First-principles data

- Ge2InTe5Y in P3m1: DFT (r2SCAN) calculated smallest direct gap 0.815 eV
- NaCl-type lanthanum antimonide: revPBE density of states within about 0.2 eV of the Fermi level 0.135 states/eV per atom
- tetrataenite (FeNi), Cmmm symmetry prior to relaxation: DFT-PBE density 8.421 g/cm³, mean distance to the nearest neighbour 2.512 Å, lattice constant a 2.512 Å, lattice constant c 3.581 Å, shortest distance from Ni to another atom 2.512 Å; vs lab value: a = 2.533, c = 3.582 Å (tetrataenite, tetraauricupride type, primitive tetragonal cell, Z=1); FeNi (tetrataenite, P4/mmm): density 8.28 g/cm³
- GeNa2S3 in Cmc21: PBE0@PBE calculated smallest direct gap 4.332 eV
- BaFe2O6Ti in R3, under uniaxial strain of +1% in the [0001] direction: HSEsol magnetic moment 0.00 μB per atom
- HfGe3O8 in P-42m: optB88-vdW electron effective mass 0.30 electron masses
- N3NbTa2 in P-6, (10-10) biaxial strain, ε = -2%: DFT-PBE volume 11.2 Å³ per atom
- rock salt hafnium carbide: DFT-PBEsol lattice constant a 4.605 Å, density 12.96 g/cm³, mean distance to the nearest neighbour 2.302 Å; vs lab value: a = 4.64 Å (powder, X-ray diffraction), density 12.7 g/cm³ (cubic)
- Rb2CrMnF10 in Pmc21: PBE+U volume 16.8 Å³ per atom
- gallium arsenide (GaAs), (001) biaxial strain, ε = -1.5%: optB88-vdW energy relative to the unstrained cell 3.729 meV/atom, mean in-plane stress, positive in tension -1.650 GPa
- GeHgSeTe in P4/mmm: PET-OMat-S (machine-learned potential) lowest optical phonon at the zone centre (negative if imaginary) -137.9 cm⁻¹
- MoSe4W in C2/m, under uniaxial strain of -1.5% in the [010] direction: CHGNet 0.3.0+D3(BJ) (machine-learned potential) volume 19.8 Å³ per atom
- Ag2GePbTe4 in Ama2, (001) biaxial strain, ε = -0.8%: PET-OMat-S (machine-learned potential) energy relative to the unstrained cell 0.500 meV/atom, mean in-plane stress, positive in tension -0.309 GPa
- Ga2Ge2Te5 in P-3m1: vdW-DF-cx calculated band gap 0.00 eV
- Cd2Hg2S3Se in R3m: r2SCAN+rVV10 (remark: doubtful: the gap is so narrow that the bands may be inverted) hole mass (harmonic mean over directions) 0.117 m_e
- MoSSe in P-6m2, at 3 GPa: PET-OMAD-S+D3(BJ) (machine-learned potential) (remark: without LO-TO splitting) highest zone-center phonon 460 cm⁻¹; vs lab value: MoSSe (Janus 2H-type monolayer, P3m1): highest zone-centre phonon 441 cm⁻¹ (monolayer, 298 K, Raman)
- BiNd2O2 in I4/mmm, (001) biaxial strain, ε = -1%: SevenNet-l3i5 (machine-learned potential) volume 22.6 Å³ per atom
- titanium dioxide (anatase): PET-OMat-S (machine-learned potential) lowest optical phonon at the zone centre (negative if imaginary) 98.84 cm⁻¹
- aluminum nitride (AlN): DFT-PBE calculated smallest direct gap 4.056 eV; vs lab value: band gap 6.2 eV (wurtzite, 300 K, direct)
- O6SbSr2Ta in P4/mmm, under 8 GPa pressure: DFT-PBE calculated band gap 0.00 eV
- NiAs-type CuSn, under 9 GPa pressure: DFT-PBEsol density of states within about 0.2 eV of the Fermi level 0.302 states/eV per atom, mean Fermi velocity 11.74 10⁵ m/s, Drude plasma energy (mean over directions) 8.398 eV, Drude plasma energy (in the basal plane) 8.747 eV, Drude plasma energy (along c) 7.652 eV, resistivity times mean free path, ρλ (mean over directions) 8.998 10⁻¹⁶ Ω m²
- NbZr2O6 in I4/mmm, +1.2% biaxial strain in the (110) plane: PET-OMat-S (machine-learned potential) energy relative to the unstrained cell 4.942 meV/atom, mean in-plane stress, positive in tension 6.101 GPa
- AlFeLa2O6 in Fm-3m, under 6 GPa pressure: DFT-PBEsol (remark: doubtful: the cells may be in different spin or electronic states, so their differences needn't come from the stated change) magnetic moment 0.35 μB per atom
- Al3InS6 in Cm: DFT (LDA) (remark: doubtful) hole mass (harmonic mean over directions) 1.049 m_e